First-principles data

According to r2SCAN+rVV10, Tl2PbHgSe4 (space group I222) has an E_f of -0.34 eV/atom.
According to r2SCAN+rVV10, CsLaCdTe3 (space group Cmcm) has an E_f of -1.37 eV/atom.
According to r2SCAN meta-GGA, SmAu6In (space group Fm-3m) has an E_f of -0.27 eV/atom.
When CsReO4 (Pnma) is measured, the formation enthalpy is -1076 kJ/mol (298 K). According to r2SCAN meta-GGA, alpha-CsReO4 (space group I41/amd) has an E_f of -2.04 eV/atom.
According to r2SCAN+rVV10, Li2YVN3 (space group C2/m) has an E_f of -1.21 eV/atom.
According to r2SCAN+U+rVV10, ordered TlTiBr0.5Cl2.5 (space group C2) has an E_f of -1.55 eV/atom.
According to r2SCAN+rVV10, Li2MnI4 (space group I-42m) has an E_f of -1.10 eV/atom.
At the r2SCAN meta-GGA level, LiSrScF6 (space group P21/c) shows an E_f of -4.00 eV/atom.
According to r2SCAN meta-GGA, ThOsAl2Si (space group I4mm) has an E_f of -0.62 eV/atom.
According to HSEsol, CuCdBS3 (space group Cc) has an E_f of -0.55 eV/atom.
According to r2SCAN+U, Ca2Ni3O8 (space group C2/m) has an E_f of -1.59 eV/atom.
At the DFT (PBE) level, CsSnCl3 (space group P213) shows an E_f of -1.48 eV/atom.
According to r2SCAN+rVV10, ZnIn2S4 (space group Imma) has an E_f of -0.77 eV/atom.
According to r2SCAN meta-GGA, KAgCu(CN)3 (space group Cm) has an E_f of 0.10 eV/atom.
According to r2SCAN meta-GGA, Cs2NaRuCl6 (space group P-3m1) has an E_f of -1.70 eV/atom.
At the r2SCAN+U level, Na3CrO4 (space group I-42m) shows an E_f of -1.94 eV/atom.
According to LAK, Si (space group Ia-3) has an E_f of 0.27 eV/atom.
At the r2SCAN+rVV10 level, BeAlReO6 (space group P-421m) shows an E_f of -2.37 eV/atom.
At the r2SCAN+U level, CrO (space group P42/m) shows an E_f of -1.83 eV/atom.
According to r2SCAN+rVV10, Ca5Se4I2 (space group P-3m1) has an E_f of -2.16 eV/atom.
According to DFT (PBE), CeB2C2 (space group Pbam) has an E_f of -0.36 eV/atom.
At the r2SCAN meta-GGA level, ScAuGe (space group P63mc) shows an E_f of -0.79 eV/atom.
According to r2SCAN+rVV10, NaSrI3 (space group P3m1) (nonmagnetic calculation) has an E_f of -1.66 eV/atom.
According to r2SCAN+rVV10, Cs2LaLuO4 (space group C2/m) has an E_f of -2.89 eV/atom.
At the r2SCAN meta-GGA level, elpasolite Rb2NaLuF6 shows an E_f of -3.58 eV/atom.
According to r2SCAN meta-GGA, LiRh2P2 (space group I4/mmm) has an E_f of -0.81 eV/atom.
At the r2SCAN+rVV10 level, TlAuF6 (space group P41212) shows an E_f of -1.62 eV/atom.
Experimentally, Mg2SiO4 (Fd-3m) has a formation enthalpy of -2130 kJ/mol (298.15 K). According to r2SCAN meta-GGA, ringwoodite (Mg2SiO4) has an E_f of -3.02 eV/atom.
At the DFT (PBE) level, MgZnGe (space group P4/nmm) shows an E_f of -0.10 eV/atom.
At the r2SCAN meta-GGA level, SrBiRuO6 (space group P-31m) shows an E_f of -1.55 eV/atom.
At the r2SCAN meta-GGA level, Cs2SCl6 (space group Fm-3m) (no spin) shows an E_f of -1.23 eV/atom.
According to r2SCAN meta-GGA, NaAlGe (space group P4/nmm) has an E_f of -0.26 eV/atom.